- Ba2MgAl2O6 in R-3m: r²SCAN formation enthalpy -2.87 eV per atom
- BaLaNO in R3m, +0.5% biaxial strain in the (10-10) plane: r²SCAN average volume per atom 20.0 Å³/atom
- SrBiO3 in R3: r2SCAN+D3(BJ)-ATM formation enthalpy -2.00 eV per atom
- vaterite calcium carbonate (Ama2 model): HSE06 formation enthalpy -2.33 eV per atom [measured: CaCO3 (trigonal, R-3c): formation enthalpy = -1207 kJ/mol, or -2.502 eV/atom]
- ScVO3 in R3c: PBEsol+SOC electronic DOS in a window of about ±0.4 eV centered on the Fermi energy 0.492 states/eV per atom, maximum site-projected spin moment 1.783 μB, maximum on-site orbital magnetic moment (absolute value) 0.043 μB
- In2GeTe in I-42d, -1.6% biaxial strain in the (001) plane: r²SCAN average volume per atom 32.2 Å³/atom
- Li3Zr3PdPt2Ga3 in Imm2: PBEsol isotropic shear modulus μ (Hill approximation) 67.97 GPa, aggregate Young's modulus Y (VRH) 174.9 GPa, maximum phonon frequency at Γ (simulation cell) 407.2 1/cm, alloy formation enthalpy from the F-43m parent compounds LiZrPtGa and LiZrPdGa 0.026 meV/atom, polycrystalline Poisson's ratio ν (Hill average) 0.287, longitudinal sound velocity vl (polycrystalline) 5.026 km/s
- MgPb2S2Se in Immm: r2SCAN+rVV10 me* 0.24 mₑ
- IrSnTe in P21/c, -4.5% biaxial strain in the (001) plane, other dimensions held: r²SCAN (remark: without LO-TO splitting) highest phonon wavenumber at q = 0 (without LO–TO splitting) 258 1/cm
- GeBi2SeTe3 in R3m: BEEF-vdW average volume per atom 33.6 Å³/atom
- Ba2Al3InO8 in P3: PBEsol+D3(BJ) me* 0.47 mₑ
- LaPdAs in F-43m, on the lattice of LaPdSb: PBEsol theoretical Eg (direct) 0.302 eV
- ScRh2Ni in P4/mmm: BEEF-vdW c13 140.6 GPa, c33 211.2 GPa, c44 98.57 GPa, polycrystalline Poisson's ratio ν (Hill average) 0.308, longitudinal sound velocity vl (polycrystalline) 5.427 km/s, shear sound speed (polycrystalline) 2.856 km/s
- Cs2RbI3 in P-3m1: MACE-MPA-0 (machine-learned potential) average volume per atom 56.2 Å³/atom
- Y2PdAg in P4/mmm: WC+SOC theoretical VBM–CBM gap 0.00 eV
- Ti2WSi2 in P4/mbm: LDA formation enthalpy -0.75 eV per atom
- Zr4CN in I-4m2, on the lattice of Ti4CN: AM05 electronic DOS in a window of about ±0.2 eV centered on the Fermi energy 0.433 states/eV per atom
- Cd2ZnTe3 in Cmc21: LDA (remark: doubtful: it includes the strain energy of another functional's geometry) formation enthalpy -0.34 eV per atom
- IrAlF6 in R-3: PBEsol me* 3.23 mₑ
- BCl in P42/nmc: PET-OMat-S+D3(BJ) (machine-learned potential) average volume per atom 21.9 Å³/atom [measured: volume = 22.29 Å³/atom (diffraction)]
- CsRbGeCl4 in I4mm, -1% uniaxial strain along [110]: PBEsol minimum optical phonon frequency ω_min at the Γ point (imaginary modes negative) 34.53 1/cm
- ZnZrRh in P4/nmm: r²SCAN average volume per atom 16.4 Å³/atom
- Ge2Si in Imm2, -4.5% uniaxial strain along [001]: TM ΔE vs. the undeformed cell 12.96 meV/atom, axial stress under uniaxial loading (tensile positive) -4.019 GPa
- Mg3Cu2In in P4/mmm, on the lattice of Mg3Pd2In: r²SCAN electronic DOS in a window of about ±0.2 eV centered on the Fermi energy 0.293 states/eV per atom, direction-averaged ωp 7.948 eV, ωp (basal plane) 8.128 eV, Drude plasma energy ħω_p along the c axis 7.575 eV, ⟨ρλ⟩ (orientational average) 9.660 10⁻¹⁶ Ω m², product of resistivity and electron mean free path in the ab plane 9.395 10⁻¹⁶ Ω m²
- SrCu2F6 in P-31m: PBEsol bulk elastic modulus 72 GPa
- CaScCu2Al2 in P-3m1: LAK electronic DOS in a window of about ±0.2 eV centered on the Fermi energy 0.429 states/eV per atom
- Ca2CuNiIn4 in Amm2: MACE-MPA-0 (machine-learned potential) bulk elastic modulus 49 GPa
- Ga2Al2As3Sb in Cmm2, +1% uniaxial strain along [010]: HSE06 (remark: without LO-TO splitting) highest phonon wavenumber at q = 0 (without LO–TO splitting) 363 1/cm
- V2Mo3 in R-3m: HSE06 electronic DOS in a window of about ±0.2 eV centered on the Fermi energy 0.473 states/eV per atom, isotropic shear modulus μ (Hill approximation) 89.27 GPa, aggregate Young's modulus Y (VRH) 239.9 GPa, c11 385.6 GPa, c12 175.8 GPa, c13 225.1 GPa
- SnAsS3 in R-3: PBEsol (remark: doubtful: it includes the strain energy of another functional's geometry) formation enthalpy -0.13 eV per atom
- Zn3AgAl2 in Pm: r²SCAN (remark: doubtful: it relaxed to a cell whose proportions differ from the given one's by over 8%) electronic DOS in a window of about ±0.4 eV centered on the Fermi energy 0.260 states/eV per atom, maximum phonon frequency at Γ (simulation cell) 296.4 1/cm, alloy formation enthalpy from the Cmcm parent compounds Ag2Al and Zn2Al 6.290 meV/atom
- Zn6Te5S in Cm, +2% biaxial strain in the (001) plane: PET-MAD-S 1.6+D3(BJ) (machine-learned potential) average volume per atom 27.0 Å³/atom